Computed values

At the HISS+SOC level, a (100) film of SrTiN2 (about 10 Å thick, with germanium in place of the outermost titanium) shows a CBM depth below vacuum of 2.47 eV.
According to PBEsol+DMFT, a neutral vanadium antisite on the nickel site in VNiGa (I4mm, #107) (27-atom supercell) has a max. long-lived d moment (PM state) of 0.925 μB and a highest instantaneous on-site magnetic moment of the d electrons of 2.046 μB.
According to HSE06+D3(BJ), Mn substituting for Ga in hexagonal GaTe (P63/mmc) (1 in 16) has a theoretical largest energy gap near the Fermi level of 0.357 eV, a total magnetic moment per cell of 4.001 μB and a largest atomic spin magnetic moment of 4.281 μB. When GaTe (P63/mmc) is measured, the smallest direct gap is 1.45 eV (film, optical transmission).
At the DFT (r2SCAN) level, Ca3SiN3 (R-3, #148) shows a heat of formation of -1.28 eV/atom.
According to DFT-PBEsol, a neutral Te-on-Sb antisite (next to 2 Se and 4 Te) in a sheet of Sb2SeTe2 (20-atom cell) has a work function Φ of 4.44 eV.
At the PET-OMat-S (machine-learned potential) level, a lead substitutional on aluminum (site 1 of 2) in Al4Zr2C5 (C2/m, #12) (1 out of 12) shows a ΔE_sub of 3.92 eV.
According to DFT (r2SCAN), Ga5N3Se3 (Pmm2, #25) has a DOS near EF (about ±0.4 eV) of 0.059 states/eV per atom.
According to DFT-PBEsol, BaCa4Te5 (C2/m, #12) has a heat of formation of -1.66 eV/atom.
According to DFT-PBEsol, a (1 0 0)-oriented surface of TiSbTe (Immm, #71) (11.1 Å thin film) has a DOS near EF (about ±0.2 eV) of 0.537 states/eV per atom.
At the hybrid DFT (HSE06) level, a neutral Fr vacancy in Fr2AgSbCl6 (Fm-3m) (30-atom cell) shows a theoretical largest energy gap near the Fermi level of 2.194 eV and a theoretical HOMO-LUMO energy gap ΔEHL of 0.000 eV.
According to SG4, Hf3Zr2Nb2N7 (R3m) has a DOS near EF (about ±0.4 eV) of 0.345 states/eV per atom.
According to DFT (LDA), an arsenic substitutional on sulfur in Cu2ZnSiS2Te2 (C2, #5) (1 out of 8) has a theoretical largest energy gap near the Fermi level of 0.289 eV and a theoretical HOMO-LUMO energy gap ΔEHL of 0.000 eV.
According to MACE-MPA-0 (machine-learned potential), Fe7Co (I4/mmm, #139) has a lowest optical-branch frequency at the BZ center (negative for an imaginary mode) of 176.8 1/cm.
According to r2SCAN+SOC, Pt substituting for Al in Ti2AlN (P63/mmc) (12.5% Pt) has a DOS near EF (about ±0.4 eV) of 0.425 states/eV per atom.
According to DFT-PBEsol, a neutral As-on-P antisite in Nb3As2P (Imm2) (36-atom cell) has a DOS near EF (about ±0.4 eV) of 0.262 states/eV per atom.
At the r2SCAN+rVV10 level, a (1 1 0)-oriented surface of Ge2C (I41/amd, #141) (3.7 Å thin film) shows a DOS near EF (about ±0.2 eV) of 0.572 states/eV per atom.
According to mTASK, a (1 0 0)-oriented surface of tetragonal silver tantalate (8.3 Å thin film) has a theoretical electronic band gap of 3.00 eV.
At the HISS level, Mg3ZnAl (C2/m, #12) shows a theoretical electronic band gap of 0.00 eV.
According to vdW-DF-C09, Cs3RbC4O4 (Amm2) (remark: doubtful: it includes the strain energy of another functional's geometry) has a CsCO–RbCO mixing energy (I4/mmm endmembers as reference) of 5.681 meV/atom.
At the r2SCAN+SOC level, a (11-20)-oriented surface of PdCuSn2 (P-3m1, #164) (8.2 Å thin film) shows a work function Φ of 4.49 eV.
According to PET-MAD-S 1.6 (machine-learned potential), RbCaF3 (P4/mbm) has a G_VRH of 27.46 GPa, a VRH-averaged elastic modulus E of 70.23 GPa, a stiffness matrix element C11 of 80.03 GPa, a stiffness matrix element C12 of 41.05 GPa, a stiffness matrix element C13 of 29.58 GPa and a stiffness matrix element C33 of 118.2 GPa. Measurements on RbCaF3 (cubic perovskite, Pm-3m) find a shear modulus of 27.28 GPa (298 K, Hill average of measured single-crystal elastic constants, ultrasonic pulse).
According to DFT-PBEsol, a germanium substitutional on niobium in cubic BaNbO3 (x_Ge = 7.14%) has a DOS near EF (about ±0.4 eV) of 0.236 states/eV per atom.
At the MS-B86bl level, a lutetium substitutional on lanthanum (site 1 of 3) in La5Ru2Ga (Fmmm, #69) (1 out of 20) (remark: doubtful: it includes the strain energy of another functional's geometry) shows a ΔE_sub of -0.17 eV.
According to HSE06+D3(BJ), Ta2MoWSe8 (Pm, #6) has a theoretical electronic band gap of 0.00 eV.
At the PBE0 level, a neutral selenium vacancy (next to 4 Zn) in Zn3In2Se6 (P3m1, #156) (33-atom supercell) shows a theoretical largest energy gap near the Fermi level of 1.376 eV.
According to HSE12, a (1 0 0)-oriented surface of Sn2MnTe4 (C2/m, #12) (20.3 Å thin film) has a largest atomic spin magnetic moment of 4.415 μB.
At the HSEsol level, a (11-20)-oriented surface of ScPdGa (P-6m2, #187) (8.7 Å thin film) shows a DOS near EF (about ±0.2 eV) of 0.482 states/eV per atom.
According to DFT (r2SCAN), La substituting for Sr in SrAgCu2Sb2 (P-3m1) (1 in 4) has a lattice parameter a of 4.436 Å, a cell parameter along the c axis of 7.694 Å, an average of the 6 shortest interatomic distances from the doping site of 3.269 Å and a relative change in volume per atom of -1.358 %.
According to r2SCAN+rVV10, a (1 0 0)-oriented surface of SrNi2Ga2 (I4/mmm, #139) (12.4 Å thin film) has a surface energy γ of 1.28 J m⁻².
According to DFT-PBEsol, a (0001)-oriented surface of calcium iridate (R-3, #148) (19.4 Å thin film) has a net spin moment of 0.19 μB/atom.
According to rVV10, a neutral tungsten vacancy (site 2 of 4) in W4MoS7Se3 (Cm, #8) (30-atom supercell) has a theoretical largest energy gap near the Fermi level of 0.204 eV and a theoretical HOMO-LUMO energy gap ΔEHL of 0.000 eV.
According to PBEsol+DMFT, CoGa5 (I4/mcm, #140) has a max. long-lived d moment (PM state) of 0.083 μB and a highest instantaneous on-site magnetic moment of the d electrons of 1.365 μB.